How well do first-principles methods describe BaPt2S3 (P41212)?

Volume. Calculations give 24.55 Å³/atom with SevenNet-l3i5 (machine-learned potential), 23.98 Å³/atom with DFT-HSE06, 24.36 Å³/atom with DFT-PBE, 23.36 Å³/atom with PET-OMAD-S (machine-learned potential) and 23.97 Å³/atom with DFT-r2SCAN. Experiment gives 23.55 Å³/atom (diffraction).

Lattice constant c. Calculations give 12.43 Å with DFT-PBE. Measurements give 12.349 Å (diffraction).

Lattice constant a. Calculations give 6.876 Å with DFT-PBE. In the lab it is 6.765 Å (diffraction).